Simulation summary

| crystal | space group | case | lab value | theory | remark | result |
|---|---|---|---|---|---|---|
| orthorhombic Br1 I1 O1 Sr2 | Ima2, orthorhombic | - | - | r²SCAN | - | a-axis lattice constant 6.374 angstrom; cell parameter along the b axis 12.51 angstrom; c lattice constant 7.584 angstrom; ρ 4.373 g/cm3; average nearest-neighbor distance ⟨dNN⟩ 2.723 angstrom; shortest Br–neighbor distance in the first coordination shell 3.158 angstrom |
| beta-ErH₂ | - | biaxial ε∥ = -1%, (110) plane | unstrained ErH2 (Fm-3m): ordered moment = 2.75 μB (powder, for Er, 166Er Mössbauer hyperfine field) | r²SCAN | - | electronic DOS in a window of about ±0.2 eV centered on the Fermi energy 0.696 states/eV per atom; average electron speed at the Fermi level 1.961 10⁵ m/s; electron spin polarization in an energy window around EF -69.44 %; largest on-site spin moment 2.800 μ_B; energy difference ΔE with respect to the unstrained lattice -201.0 meV per atom; mean in-plane stress σ∥ (positive = tensile) -1.202 GPa |
| monoclinic F6 K1 Li5 | C2/m, monoclinic | - | - | r²SCAN | doubtful: the cell and its end members may not have kept one structure | mixing energy relative to KF and LiF in the Fm3̄m structure 121.3 meV per atom |
| tetragonal Ag1 Ga1 Pt2 | I4/mmm, tetragonal | - | - | r²SCAN | - | volume 15.3 Å³/atom |
| rhombohedral Cd2 Hg3 Se5 | R3m, rhombohedral | - | - | optPBE-vdW | - | formation energy per atom -0.31 eV per atom |
| hexagonal Al3 Ca3 Cu1 Sn2 | P6̄2m, hexagonal | - | - | PET-OMAD-S (machine-learned potential) | - | lowest optical phonon frequency at Γ (imaginary shown as negative) 96.11 cm⁻¹ |
| ScGa3Al2 | P-3m1 | on the lattice of YGa3Al2 | - | GGA-PBEsol | - | electronic DOS in a window of about ±0.2 eV centered on the Fermi energy 0.235 states/eV per atom; unscreened plasma frequency along c 3.168 eV; basal-plane ρλ 20.99 10⁻¹⁶ Ω m² |
| hexagonal Cs1 Sb1 Zn1 | P6̄m2, hexagonal | - | - | HSE | - | Debye temperature ΘD from the average sound velocity 187.3 K |
| stannite-type Cu₂ZnGeTe₄ | - | +1.5% [100] uniaxial strain, lateral dimensions fixed | - | r²SCAN | - | energy difference ΔE with respect to the unstrained lattice 1.441 meV per atom; tension-positive uniaxial stress 1.115 GPa |
| RuCo2Ni2 | R-3m | - | - | GGA-PBEsol | - | lowest optical phonon frequency at Γ (imaginary shown as negative) 88.05 cm⁻¹ |
| monoclinic As1 Br2 Sb1 Sr4 | P2/m, monoclinic | - | - | PET-MAD-S 1.6 (machine-learned potential) | - | formation energy per atom -1.83 eV per atom |
| SiGeO4 | Pnc2 | - | - | HSE | - | calculated band gap 5.50 eV |
| trigonal Hg1 Pb2 S6 Sn3 | P3̄1m, trigonal | - | - | r²SCAN | - | ρ 6.461 g/cm3; average nearest-neighbor distance ⟨dNN⟩ 2.898 angstrom; a-axis lattice constant 6.923 angstrom; c lattice constant 7.204 angstrom; average bond length from Hg to its 12 closest atoms 3.396 angstrom; average bond length from Pb to its 12 closest atoms 3.419 angstrom |
| RhAg | P-3m1 | on the lattice of RhPd | - | DFT-LDA | - | calculated band gap 0.00 eV |
| Li6PO5Br | F-43m | - | - | r2SCAN+D4 | - | static dielectric constant 9.1 |
| tetragonal Ag1 Lu2 Pd1 | P4/mmm, tetragonal | - | - | GGA-PBEsol | - | volume 20.5 Å³/atom |
| monoclinic As1 Bi2 P1 Y4 | P2/m, monoclinic | - | - | rev-vdW-DF2 | - | volume 27.2 Å³/atom |
| monoclinic As1 P1 Si1 Zn1 | Cc, monoclinic | - | - | GGA-PBEsol | - | mh* (harmonic average over directions) 0.210 m₀; Hill-averaged shear modulus GH 49.75 GPa; Young's modulus E in the Hill approximation 124.5 GPa; ν (Hill average) 0.252; longitudinal wave speed cL in a polycrystal 6.010 km/s; transverse elastic wave velocity in the polycrystal 3.462 km/s |
| orthorhombic Na1 O2 P1 Pt1 S2 | Ima2, orthorhombic | - | - | r²SCAN | - | average bond length from O to its 2 closest atoms 1.833 angstrom |
| tetragonal Co1 Ni1 Pt2 | P4/mmm, tetragonal | - | - | RPA@PBEsol | doubtful: it includes the strain energy of another functional's geometry | formation energy per atom -0.14 eV per atom |
| orthorhombic Cu5 Rh1 | Cmmm, orthorhombic | - | - | HSE12s | - | calculated band gap 0.00 eV |
| trigonal Ba1 O8 V2 Zr1 | P3̄m1, trigonal | - | - | BEEF-vdW | - | lowest optical phonon frequency at Γ (imaginary shown as negative) 15.35 cm⁻¹ |
| half-Heusler ZrPdSn | - | biaxially strained by +2% in the (111) plane, cell otherwise fixed | - | HSE | - | calculated lowest direct bandgap 1.375 eV; energy difference ΔE with respect to the unstrained lattice 15.22 meV per atom; mean in-plane stress σ∥ (positive = tensile) 5.626 GPa |
| trigonal As1 Ga1 Ge1 S1 | P3m1, trigonal | - | - | rev-vdW-DF2 | - | lowest optical phonon frequency at Γ (imaginary shown as negative) 57.21 cm⁻¹ |
| tetragonal C1 Mn2 | I4/mcm, tetragonal | - | - | GGA-PBEsol | - | lowest optical phonon frequency at Γ (imaginary shown as negative) 109.5 cm⁻¹ |
| trigonal Mg1 S4 Se2 Zn5 | P3m1, trigonal | - | - | GGA-PBEsol | - | K0 69 GPa |
| La4Se3O4 | Amm2 | -2.4% biaxial strain in the (010) plane | - | r²SCAN | doubtful | energy difference ΔE with respect to the unstrained lattice 11.51 meV per atom |
| ZnInAlS4 | I-4 | - | - | r2SCAN+D3(BJ)-ATM | doubtful: it includes the strain energy of another functional's geometry | formation energy per atom -1.07 eV per atom |
| Sn3Si6C | Imm2 | at 1 GPa | - | GGA-PBEsol | without LO-TO splitting | top zone-centre optical mode 494 cm⁻¹ |
| trigonal Ge2 Sb1 Sc1 Se5 | P3m1, trigonal | - | - | DFT-LDA | - | formation energy per atom -0.65 eV per atom |
| tetragonal Ag1 Al1 Au5 | P4/mmm, tetragonal | - | - | PBEsol+D3(BJ) | doubtful: it includes the strain energy of another functional's geometry | formation energy per atom -0.11 eV per atom |
| AlBNAs | Amm2 | - | - | r2SCAN+D3(BJ) | doubtful | mh* (harmonic average over directions) 0.360 m₀ |